DFT results

crystal & symmetry & case & functional & result & experimental value \\
\hline
Ag3BiMg2O6 & R-3c & (01-12) surface & r2SCAN meta-GGA & E$_{surf}$ 1.1 J m-2 & - \\
Ti$_4$VN$_4$ & I4/m, tetragonal & - & r2SCAN meta-GGA & net magnetization 0.2 μB per atom & - \\
CaCdSi$_2$P$_4$ & C2, monoclinic & - & r2SCAN meta-GGA & volume per atom 22 A^3/atom & - \\
Co$_7$Ge$_3$ & C2/m, monoclinic & - & r2SCAN meta-GGA & maximum local magnetic moment 1.95 μB; volume magnetization μ$_{0M}$ 1.01 T; magnitude of the spin polarisation P at the Fermi energy 34 %; energy advantage of parallel spin alignment over the best alternative arrangement 39 meV per magnetic atom & - \\
BaTi$_2$O$_5$ (barium dititanate) & Pnma, orthorhombic & - & r2SCANh & calculated bandgap 4.3 eV & BaTi2O5 (C2): optical gap = 3.4 eV (roughly, at an unstated temperature, from the optical absorption edge, on a single crystal) \\
(21$\bar{3}$1)-oriented Gd$_3$InO$_6$ surface & R$\bar{3}$, rhombohedral & - & r2SCAN meta-GGA & E$_{surf}$ 1.2 J m-2 & - \\
CrVMoO$_7$ & P$\bar{1}$, triclinic & - & r2SCAN+U, with HSE06's ε∞ & static k value 8 & - \\
MgHf3N4 & Pm-3m & - & first-order quasi-harmonic phonons in HSE06 (with r2SCAN's k-mesh correction) & vibrationally corrected HSE06 volume V at room temperature 11.36 A^3/atom; fraction of the positive contribution to thermal expansion canceled by modes with negative Grüneisen parameters at room temperature (HSE06) 0.00 % & - \\
(11$\bar{3}$)-oriented Rh$_2$In$_5$ surface & C2/m, monoclinic & - & r2SCAN+rVV10 & work function Φ 4.2 eV & - \\
MgZr$_5$In$_3$ & P6$_3$/mcm, hexagonal & - & isotropic Eliashberg theory in r2SCAN & isotropic Eliashberg T$_c$ 1.2 K & - \\
Li$_3$Ca$_2$SbO$_6$ & C2/m, monoclinic & - & r2SCAN meta-GGA & net magnetization 0.0 μB per atom & - \\
LiBa$_2$Ir & R3m, rhombohedral & - & r2SCAN+rVV10 & formation energy -0.1 eV per atom & - \\